Formula; Symmetry; Case; Functional; Remark; Result; experimental value
HfTa4N5; I4/mmm; at 3 GPa; PBE; -; "a 3.113 Å; ρ 14.78 g/cm³; mean nearest-neighbor separation 2.194 Å; mean bond length between the Ta site and its 6 nearest neighbours 2.238 Å"; -
TiHfSr3O7; I4mm; -0.75% uniaxial strain along [001]; PBEsol; -; theoretical bandgap 1.83 eV; -
MnAlSr2O5F; Pmmm; -; MACE-MPA-0 (machine-learned potential); not the ground state; softest optical mode frequency at q = 0 (negative if unstable) 99.51 cm^-1; -
CsNaF2; R-3m; +1.5% biaxial strain in the (0001) plane; PBEsol; doubtful; m_h* (harmonic average over directions) 2.858 m_0; -
HfZr2S6; P-3m1; -3.6% biaxial strain in the (10-10) plane, other dimensions held; PET-MAD-S 1.6 (machine-learned potential); -; "strain energy E_s 36.43 meV/atom; average in-plane stress (tensile positive) -9.178 GPa"; -
Y2GaInN4; P-42m; -; PBE; -; "m_h* (harmonic average over directions) 1.779 m_0; modulus of rigidity (Hill average) 36.22 GPa; isotropic Young's modulus in the Voigt–Reuss–Hill (VRH) scheme 98.67 GPa; c11 151.3 GPa; c12 107.2 GPa"; -
Ga2TeSe; P-6m2; -2.4% uniaxial strain along [11-20]; PBE+D3(BJ); -; theoretical minimum direct band gap 0.376 eV; GaTe0.5Se0.5 (alloy, monoclinic, C2/m): band gap 1.8 eV (nanostructure, photoluminescence)
ZrTa7Si8; Pmmm; -; r2SCAN; -; electronic DOS in a window of about ±0.4 eV centered on the Fermi energy 0.368 states/eV per atom; -
Ni8CoFe3; Pmmm; -1.5% biaxial strain in the (100) plane; PBEsol; -; "longest center-to-vertex distance in the Fe coordination polyhedron 2.472 Å; lattice strain Δd/d_0 of the (100) planes 1.701 %"; -
Ni6PtFe; P4/mmm; -; rSCAN; -; theoretical bandgap 0.00 eV; -
high-temperature clinoenstatite (magnesium metasilicate); -; +0.75% biaxial strain in the (001) plane; rigid-ion Morse (force field); -; "strain energy E_s 0.559 meV/atom; average in-plane stress (tensile positive) 1.035 GPa"; -
tungstenite (tungsten disulfide); P63/mmc; +1.5% biaxial strain in the (0001) plane; r²SCAN+rVV10; -; theoretical bandgap 0.94 eV; unstrained WS2 (P63/mmc): band gap 1.4 eV (bulk, indirect)